Computed values

formula	space group	case	experiment	theory	remark	result
tetragonal barium titanate	P4mm, #99	-	formation enthalpy -1659.8 kJ/mol, or -3.4405 eV/atom (298 K)	BLYP	-	formation energy -3.2 eV per atom
Rb3Nb2AsSe11	Cc	-	-	PBEsol	-	lattice constant a 14.914 Å; lattice constant b 13.423 Å; lattice constant c 9.894 Å; cell angle β 98.28 degrees
Rb3Ti3O(PO4)3(P2O7)	Pca21	-	band gap 3.54 eV (orthorhombic, UV-Vis diffuse reflectance)	BLYP	-	computed band gap 2.5 eV
orthorhombic NaGe3P3	Pmc2_1, #26	-	volume 22.51 Å³/atom (93 K, diffraction)	PBE0	-	volume 23 Å³ per atom
brownmillerite dicalcium ferrite	-	-	-	HSE06+D3	-	computed band gap 3.2 eV
chalcopyrite zinc tin arsenide	I-42d, #122	-	band gap 0.7 eV (polycrystal, thermal gap from Arrhenius slope of high-temperature conductivity)	r2SCANh	-	computed least direct gap 0.82 eV
orthorhombic Sr2V3O18Se5	Pnma, #62	-	-	r2SCAN+D4	-	computed band gap 1.9 eV
hcp yttrium	P6_3/mmc, #194	-	-	HSEsol	-	magnetic moment 0.7 μB per atom
alpha-SnSe	Pnma	-	-	PBE0	-	elastic constant C33 30.3 GPa; elastic constant C44 31.1 GPa; elastic constant C66 17.6 GPa
corundum-type Mg4Ta2O9	P-3c1	-	-	r2SCAN	-	highest phonon at Γ with LO-TO splitting 827 cm⁻¹
rock salt tin telluride	-	-	band gap 0.18 eV (NaCl type, 300 K)	PBE0	-	computed least direct gap 0.73 eV
orthorhombic manganese niobate	Pbcn, #60	-	-	HSEsol	-	formation energy -2.7 eV per atom
trigonal cesium nitrate	-	-	-	HSE06	-	computed least direct gap 5.57 eV
KOs2O6	Fd-3m	-	volume 14.25 Å³/atom (diffraction)	LDA	-	volume 14 Å³ per atom
monoclinic BiTl2P2S7	C2/c, #15	-	-	vdW-DF2	-	lattice constant a 24.111 Å; lattice constant b 6.958 Å; lattice constant c 19.341 Å; cell angle β 120.49 degrees
tenorite (cupric oxide)	-	-	ordered moment 0.64 μB (for Cu)	r2SCANh	it relaxed far from the starting structure	spin moment of Cu 0.67 μB
monoclinic potassium disilicate	Cc, #9	-	-	PBE	-	lattice constant a 16.819 Å; lattice constant b 11.404 Å; lattice constant c 10.127 Å; cell angle β 116.65 degrees
malayaite (SnCaSiO5)	-	-	-	r2SCAN	of the electrons alone, at long wavelengths	birefringence 0.0475
GdSi	Pnma	-	volume 22.12 Å³/atom (diffraction)	PBE	-	volume 22 Å³ per atom
B20 MnSi	P213	-	ordered moment 0.4 μB (B20, for Mn, approximate, helical ordered state)	LDA	-	spin moment of Mn 0.66 μB
green phase CuSm2BaO5	-	-	-	HSEsol	4f moments left out	spin moment of Cu 0.70 μB
C14 Mn2Sc	P6_3/mmc, #194	-	-	AM05	-	volume 13 Å³ per atom
orthorhombic manganese orthosilicate	Pnma, #62	-	volume 11.62 Å³/atom (diffraction)	r2SCANh	-	volume 11 Å³ per atom
β-strontium cyanamide	-	r2SCAN-optimized structure	-	LAK	-	computed least direct gap 4.16 eV